DFT results

crystal  space group  case  experiment  theory  remark  result
tetragonal PbTiO3  P4mm  -3% biaxial strain parallel to (001)  -  DFT-LDA  -  calculated Eg 1.58 eV
rhombohedral Ga1 In2 Lu1 O6  R3  -  -  vdW-DF-cx  doubtful: it includes the strain energy of another functional's geometry  E_form -2.25 eV/atom
TiO2(B)  -  (100) biaxial strain, ε∥ = +1.5%, ε⊥ = 0  -  MACE-MPA-0 (machine-learned potential)  -  total energy per atom referenced to zero strain 6.204 meV/atom; mean biaxial stress (tension positive) 5.175 GPa
tetragonal Nb1 O2  I41/amd  -1% biaxial strain parallel to (110)  unstrained Nb1 O2 (I41/a): band gap 0.88 eV  r2SCAN meta-GGA  -  calculated Eg 0.00 eV
tetragonal Ge2 Pt3 Si1 Ti3  I-4m2  +1.5% biaxial strain parallel to (001)  -  GGA-PBE  -  unit-cell edge length a 4.274 angstrom; c 17.57 angstrom; mass density 9.337 g cm⁻³; mean nearest-neighbour distance 2.582 angstrom; shortest Ti–neighbor distance in the first coordination shell 2.561 angstrom; maximum first-shell Ti–neighbour separation r_max 2.607 angstrom
monoclinic Cd2 O8 V3  C2/m  -  -  PBE+U  -  net spin moment 0.23 μB/atom
rhombohedral C1 N4 Nb2 Ti3  R3m  -  -  GGA-PBE  doubtful: it includes the strain energy of another functional's geometry  E_form -1.28 eV/atom
hexagonal Mg1 S1  P63mc  -  Mg1 S1 (Fm-3m): refractive index 2.271 (at 589 nm, 298 K); Mg1 S1 (rock-salt, Fm-3m): electronic permittivity 5.11  r²SCAN+D3(BJ)-ATM  -  lowest q = 0 optical phonon frequency ν_opt (minus sign if imaginary) 64.61 1/cm; orientationally averaged electronic relative permittivity εr,∞ 3.764; orientationally averaged refractive index in the long-wavelength limit 1.940; optical anisotropy Δn (ne − no) 0.011
monoclinic Au1 Ga1 O3  C2/c  -  -  SevenNet-l3i5 (machine-learned potential)  -  lowest q = 0 optical phonon frequency ν_opt (minus sign if imaginary) 46.93 1/cm
Ti3VC2N2  R3m  -  -  r2SCAN meta-GGA  -  density of states within about 0.2 eV of the Fermi energy 0.405 states/eV per atom
TiSnO4  Cmmm  -  -  AM05  without LO-TO splitting  maximum zone-center phonon frequency (no LO-TO splitting) 754 1/cm
HfZr3Se8  P-3m1  -  -  r²SCAN+rVV10  -  volume 25.5 Å^3/atom
NiO  P42/mmc  -  NiO (NaCl type, Fm-3m): density 6.8 g/cm³ (pycnometry)  GGA-PBEsol  -  mass density 6.460 g cm⁻³; mean nearest-neighbour distance 1.864 angstrom; unit-cell edge length a 2.782 angstrom; c 4.960 angstrom; mean bond length between the Ni site and its 4 nearest neighbours 1.864 angstrom
orthorhombic Bi1 Cu6 Zn1  Pmm2  -  -  r2SCAN meta-GGA  -  density of states within about 0.2 eV of the Fermi energy 0.280 states/eV per atom
wurtzite InSb  -  +2% biaxial strain parallel to (10-10)  unstrained InSb (F-43m): volume 33.85 Å³/atom (diffraction)  GGA-PBE  -  volume 37.5 Å^3/atom
trigonal ordered Sn0.125Ge0.75Si0.125  P3m1  under uniaxial strain of -1.5% in the [0001] direction  -  PET-MAD-S 1.6 (machine-learned potential)  -  total energy per atom referenced to zero strain 1.893 meV/atom; σ (uniaxial, tension positive) -1.739 GPa
orthorhombic O6 Pb2 Ti1 Zr1  Pmm2  (001) biaxial strain, ε∥ = -2.25%, ε⊥ = 0  -  GGA-PBE  doubtful  orientationally averaged effective hole mass (harmonic average) 0.481 m₀
tetragonal Ag2 Ni1 Sn1  P4/nmm  -  -  r2SCAN meta-GGA  doubtful: it includes the strain energy of another functional's geometry  E_form 0.01 eV/atom
LiCuIn2Se4  I-4  -  -  DFT-LDA  -  volume 24.3 Å^3/atom
WSiC2  P3m1  -  -  GGA-PBEsol  -  orientationally averaged ρλ figure of merit 17.21 10⁻¹⁶ Ω m²; product of resistivity and electron mean free path in the ab plane 16.96 10⁻¹⁶ Ω m²; out-of-plane (c-axis) ρλ product 17.71 10⁻¹⁶ Ω m²; ν (Hill average) 0.295; polycrystalline longitudinal elastic wave velocity vl 6.716 km/s; speed of sound (shear waves, polycrystal) 3.619 km/s
Ag2CuSn  P21/m  +1% biaxial strain in the (001) plane  -  GGA-PBEsol  -  unit-cell edge length a 4.927 angstrom; cell parameter along the b axis 4.615 angstrom; c 5.920 angstrom; mass density 9.819 g cm⁻³; mean nearest-neighbour distance 2.750 angstrom; shortest Ag–neighbor distance in the first coordination shell 2.718 angstrom
rhombohedral Al3 Co14 Tb2  R-3m  -  -  GGA-PBE  -  unit-cell edge length a 8.341 angstrom; c 12.30 angstrom
monoclinic Mo1 O4 Rb2  C2/m  under uniaxial strain of +2.25% in the [100] direction  -  GGA-PBEsol  doubtful  effective mass of electrons 1.87 m₀
MgCoF4  Cmmm  -  -  HSE06 hybrid DFT  -  net spin moment 0.50 μB/atom
rhombohedral Ag1 Eu1 O2  R-3m  -  -  GGA-PBE  -  E_form -1.90 eV/atom
InGa2P3  Cm  +0.75% uniaxial strain along [100]  -  DFT-LDA  -  effective mass of electrons 0.13 m₀
trigonal Al1 B1 N2  P3m1  under uniaxial strain of -2% in the [11-20] direction  -  GGA-PBEsol  -  volume 8.2 Å^3/atom
hexagonal O2 Si1  P6222  under uniaxial strain of +3% in the [0001] direction  -  r2SCAN meta-GGA  -  average Poisson strain -1.238 %
orthorhombic Hf2 O6 Ti1  Immm  at 4 GPa  -  MACE-MPA-0 (machine-learned potential)  -  volume 10.2 Å^3/atom
Hf3ZrNb2N6  P3m1  +1.2% biaxial strain in the (0001) plane  -  r2SCAN meta-GGA  -  density of states within about 0.4 eV of the Fermi energy 0.373 states/eV per atom; mean biaxial stress (tension positive) 5.574 GPa
In7Te10  R32  -2.4% biaxial strain in the (11-20) plane  unstrained In7Te10 (R32): volume 35.52 Å³/atom (diffraction)  PET-MAD-S 1.6 (machine-learned potential)  -  volume 36.3 Å^3/atom
wurtzite CdS  -  -  band gap 2.42 eV (hexagonal)  GW (G0W0@PBE)  -  calculated Eg 2.05 eV